Simulation summary

In the lab, Cl3CsSn (P21/c) shows a volume of 34.30 Å³/atom (diffraction). Calculations on monoclinic Cl3CsSn with r²SCAN+rVV10 yield a volume of 33 Å³/atom. Measurements on BiO3Sc (C2) find a volume of 13.73 Å³/atom (diffraction). Calculations on BiO3Sc [R3c, rhombohedral] with DFT-r2SCAN yield a volume of 14 Å³/atom. Experiment gives K2LiBO3 (C2) a volume of 13.66 Å³/atom (diffraction). With DFT-r2SCAN, we obtain for K2LiBO3 [C2] a volume of 13 Å³/atom. Calculations on AgAlCd2Te4 [I-42m, tetragonal] with r²SCAN+rVV10 yield a volume of 32 Å³/atom. In the lab, C4H12NBr (P4/nmm) shows a volume of 8.89 Å³/atom (150 K, diffraction). With r²SCAN+rVV10, we obtain for C4H12NBr [P4/nmm, tetragonal] a volume of 9 Å³/atom. Calculations on CHfZr [Imma, orthorhombic] with DFT-PBEsol yield a volume of 16 Å³/atom. In the lab, NaInTe2 (I4/mcm) shows a volume of 31.53 Å³/atom (diffraction). Calculations on NaInTe2 [Ibam] (no spin) with r²SCAN+rVV10 yield a volume of 31 Å³/atom. With DFT-r2SCAN, we obtain for PrRhGe3 [I4mm] a volume of 20 Å³/atom. Experimentally, B2MnW2 (P4/mbm) has a volume of 10.58 Å³/atom (diffraction). Calculations on B2MnW2 [P4/mbm, tetragonal] with r²SCAN+rVV10 yield a volume of 11 Å³/atom. With DFT-r2SCAN, we obtain for B4Co6HfLa [Pmmm, orthorhombic] a volume of 11 Å³/atom. With DFT-r2SCAN, we obtain for anti-PbCl2-type Cs2Se a volume of 45 Å³/atom. With DFT-r2SCAN, we obtain for FeW3 [P4/mmm, tetragonal] a volume of 15 Å³/atom. Calculations on AlCHf3 [Cmcm, orthorhombic] with DFT-r2SCAN yield a volume of 17 Å³/atom. With DFT-r2SCAN, we obtain for La3Mn2S6Br [P21] a volume of 24 Å³/atom. With DFT-r2SCAN, we obtain for Mg2Al2Se3S2 [P-3m1] a volume of 23 Å³/atom. With DFT-r2SCAN, we obtain for S2Sc3 [R-3m, rhombohedral] (spin-unpolarized) a volume of 20 Å³/atom. Calculations on CuN3 [I4_1/amd, tetragonal] with r²SCAN+rVV10 yield a volume of 11 Å³/atom. In the lab, ZrOS (P213) shows a volume of 15.40 Å³/atom (diffraction). With DFT-r2SCAN, we obtain for ZrOS [P213] a volume of 16 Å³/atom. Measurements on CeCu2Si2 (I4/mmm) find a volume of 16.59 Å³/atom (198 K, diffraction). Calculations on CeCu2Si2 [I4/mmm, tetragonal] with DFT-r2SCAN yield a volume of 16 Å³/atom. Calculations on CaB2C2 [I4/mcm] with DFT-r2SCAN yield a volume of 11 Å³/atom. Calculations on Li4P3Sr [P4/mmm, tetragonal] with DFT-r2SCAN yield a volume of 18 Å³/atom. When Cr3KO8 (C2/m) is measured, the volume is 14.89 Å³/atom (diffraction). With DFT-HSE06, we obtain for Cr3KO8 [C2/m, monoclinic] a volume of 15 Å³/atom. As measured, MnO6Sm2Ti (P21/c) has a volume of 12.14 Å³/atom (diffraction). With DFT-r2SCAN, we obtain for MnO6Sm2Ti [P2_1/c, monoclinic] a volume of 12 Å³/atom. With DFT-r2SCAN, we obtain for B4DyW [Pbam, orthorhombic] a volume of 11 Å³/atom. Calculations on Mn3Al2Ge3O12 [Ia-3d] with r²SCAN+U yield a volume of 11 Å³/atom. Calculations on LaS3Sb [Pna2_1, orthorhombic] with DFT-r2SCAN yield a volume of 26 Å³/atom. Calculations on tetragonal Heusler FeRh2Sn with DFT-r2SCAN yield a volume of 15 Å³/atom. With DFT-r2SCAN, we obtain for CaO3Zn2 [Imm2, orthorhombic] a volume of 13 Å³/atom. With DFT-r2SCAN, we obtain for GaIrZr4 [P4/mcc, tetragonal] a volume of 20 Å³/atom. Calculations on Li4Fe3AlO8 [P-4m2] with DFT-HSE06 yield a volume of 9 Å³/atom. Measurements on LiRhAl2 (Fm-3m) find a volume of 13.35 Å³/atom (diffraction). With DFT-r2SCAN, we obtain for LiRhAl2 [Fm-3m] a volume of 13 Å³/atom. With DFT-r2SCAN, we obtain for Al3Mn [P-6m2, hexagonal] a volume of 15 Å³/atom.